## cotunnite HfO2 [Pnma]
DFT-r2SCAN results
mass per unit volume: 11.76 g/cm^3
cohesive energy E_c: 7.70 eV/atom
experiment: HfO2 (phase not stated): density = 10.2 g/cm³, cohesive energy = 7.98 eV per atom (atomization enthalpy at 298 K, from measured heats, thermochemical cycle)

## LiBa2IrO6 [Fm-3m]
DFT-r2SCAN results
mass per unit volume: 7.12 g/cm^3
signed distance to the hull of all other phases (positive above): -65 meV per atom
cohesive energy E_c: 5.00 eV/atom

## beryllium aluminum selenide (Be2Al2Se5) [C2, monoclinic]
DFT-HSE06 results
theoretical E_g: 3.30 eV

## intermetallic TaVMoOs [P4/nmm, tetragonal]
DFT-r2SCAN results
formation energy from the elements: -0.37 eV/atom

## intermetallic TaMnNi2 [I-4m2, tetragonal]
DFT-r2SCAN results
anisotropy field μ0H_A (self-consistent r2SCAN): 14.7 T
dimensionless magnetic hardness calculated self-consistently with r²SCAN: 3.10
theoretical limit of the maximum energy product (self-consistent r2SCAN): 117 kJ/m³
magnetisation μ_0M computed with the r²SCAN functional: 0.77 T

## Mn2In4O9 [Cm]
r²SCAN+U results
largest atomic magnetic moment: 3.25 μ_B
saturation magnetisation μ_0M_s: 0.00 T
magnetic energy difference ΔE = E_other − E_FM (lowest-energy other order): -52.3 meV per magnetic atom

## nickel palladium sulfide (NiPd3S4) [P42/m, tetragonal]
DFT-HSE06 results
theoretical direct band gap: 1.37 eV

## Na2CdH4 [Fddd]
DFT-r2SCAN results
theoretical E_g: 3.82 eV

## cesium rubidium sodium bromide (Cs3Rb2Na3Br8) [Pmmm, orthorhombic]
r²SCAN+rVV10 results
mass per unit volume: 3.67 g/cm^3
cohesive energy E_c: 3.08 eV/atom

## NaGaH4 [C2221]
DFT-r2SCAN results
mean atomic volume: 13.0 Å³/atom
experiment: NaGaH4 (Cmcm): volume = 13.32 Å³/atom (diffraction)

## intermetallic Ca5Sn3 [I4/mcm, tetragonal]
DFT-PBE results
theoretical E_g: 0.00 eV

## KSc2InSe4 [C2/m]
r²SCAN+rVV10 results
theoretical E_g: 1.09 eV